| Formula | Space group | Case | Method | Calculated lowest direct band-gap energy E$_{dir}$ [eV] | observed |
|---|---|---|---|---|---|
| SiP | C2/m | - | HSE06@PBE | 1.608 | SiP (Cmc21): band gap = 1.71 eV |
| t-HfO$_2$ | - | - | PBE | 4.827 | HfO2 (phase not stated): smallest direct gap = 5.9 eV |
| CdSe | - | (10$\bar{1}$0) surface slab, thickness of about 8 Å, with substitution of the outermost Se by Te | SCAN | 1.236 | - |
| cubic AlP(110) | - | d$_{slab}$ = 7.8 Å | TPSS | 1.889 | bulk AlP (zincblende, F-43m): smallest direct gap = 3.62 eV (300 K, excitonic gap, photoluminescence) |